| crystal | symmetry | case | experiment | functional | remark | mean atomic volume [A^3/atom] |
|---|---|---|---|---|---|---|
| ilmenite-type MgGeO3 | R-3 | -3% uniaxial strain along [0001] | unstrained MgGeO3 (R-3): volume 9.67 Å³/atom (diffraction) | WC | - | 9.8 |
| AlAg | Pmmn | - | AlAg (R-3m): volume 17.18 Å³/atom (diffraction) | LDA | - | 15.7 |
| Sr2ZnAsSb | P21/m | - | - | PBEsol | - | 30.0 |
| TiGeO4 | I-4m2 | - | - | MS-PBEl | - | 11.3 |
| ScHfRh2 | Fm-3m | - | - | HSE06 | doubtful: this method may have relaxed the cell to another structure than the given one | 16.9 |
| In2Al3As2Sb3 | R3m | - | - | LDA | - | 28.0 |
| AgAlS2 (silver thioaluminate) | P3m1 | (0001) in-plane biaxial strain of +3% | unstrained AgAlS2 (P3m1): volume 18.14 Å³/atom (diffraction) | PBEsol | - | 18.6 |
| WTlOBr4 | C2/m | +1.6% biaxial strain in the (100) plane | - | rVV10 | - | 27.0 |
| ZnCd2 | Fm-3m | - | - | PBEsol | - | 20.8 |
| WNi3 | I4/mmm | - | - | vdW-DF2 | - | 12.8 |
| Li2PtSb | F-43m | - | - | HSEsol | - | 15.2 |
| Nb2V3Cr | Cmmm | - | - | PET-OMat-S (machine-learned potential) | - | 14.8 |
| TiAgGa | Amm2 | - | - | MS-B86bl | - | 16.3 |
| In2Al3N5 | R3m | at 20 GPa | - | r2SCAN+D4 | - | 11.2 |
| Ta2WCN2 | Amm2 | - | - | PET-MAD-S 1.6 (machine-learned potential) | - | 10.7 |
| C2BrNO | P-1 | at a pressure of 3 GPa | - | SevenNet-l3i5+D3(BJ) (machine-learned potential) | - | 15.9 |
| CsIBr2 (cesium dibromoiodate(I)) | P63/mmc | - | - | r²SCAN | - | 61.8 |
| Cs4TlF5 | I4 | - | - | r2SCAN-L | - | 25.9 |
| InGa5Se5S | Cm | - | - | PET-OMAD-S+D3(BJ) (machine-learned potential) | - | 23.1 |
| KTl2InBr4 | P2/m | (100) in-plane biaxial strain of -2.4% | - | PBEsol | - | 34.5 |
| MnPt5 | Cmmm | (010) in-plane biaxial strain of -1% | - | r²SCAN | - | 15.0 |
| NiAs-type IrSn | - | (11-20) in-plane biaxial strain of +1.5% | unstrained IrSn (P63/mmc): volume 19.05 Å³/atom (diffraction) | PBEsol | - | 19.4 |
| CuInSSe | I212121 | - | - | SevenNet-0 (machine-learned potential) | - | 23.5 |
| Rb4Au4Se2TeS | Imm2 | at 6 GPa | - | PBEsol | - | 25.8 |
| K3TeF | Pm-3m | - | - | AM05 | - | 29.2 |
| ordered AlAs0.5Sb0.5 | P-4m2 | uniaxial strain ∥ [110]: -1% | - | PBEsol+D3(BJ) | - | 25.1 |
| Sr2AlNbO6 | Fm-3m | +3% biaxial strain in the (111) plane | - | LDA | - | 11.9 |
| ZrAuCd2 | P4/mmm | - | - | PBEsol | - | 19.6 |
| AgB | R-3m | - | - | LDA | - | 11.5 |
| HfRhPt | Imm2 | - | - | HSE06 | doubtful: it relaxed to a cell whose proportions differ from the given one's by over 8% | 16.7 |
| GaAl2P3 | P3m1 | uniaxial strain ∥ [0001]: -2.4% | - | AM05 | - | 20.1 |
| ordered RbBr0.5I0.5 | R-3m | - | - | HSE06 | - | 46.9 |